crystal & space group & system & observed & functional & remark & result \\
\hline
RhInF$_6$ & R$\bar{3}$, no. 148 & Co substituting for Rh (CoRh), 1-in-4 replacement & - & PBEsol+DMFT & - & largest screened d-shell local moment in the paramagnetic phase 2.856 μB; instantaneous d-shell moment (maximum over sites) 2.879 μB \\
wurtz-stannite Cu$_2$MgSiS$_4$ & - & Ta substituting for Cu (TaCu), 1-in-8 replacement & undoped Cu2MgSiS4 (Pmn21): band gap 3.2 eV (powder, UV/Vis/NIR diffuse reflectance) & HSE06 & - & computed max. energy gap near E$_F$ 1.489 eV; computed energy gap between occupied and unoccupied states 0.617 eV; total spin magnetic moment of the cell 2 μB; largest single-site spin moment (m$_{max}$) 0.801 μB \\
Sn$_2$CuAs$_3$ & Cc, no. 9 & Si substituting for As (SiAs) (site 2 of 3), 1-in-18 replacement & - & r2SCAN+D3(BJ)+SOC & doubtful: it includes the strain energy of another functional's geometry & ΔE$_{sub}$ 0.71 eV \\
Zr$_4$NO (110) surface & I4$_1$md, no. 109 & 5.4 Å slab & - & WC & - & work function φ 2.81 eV \\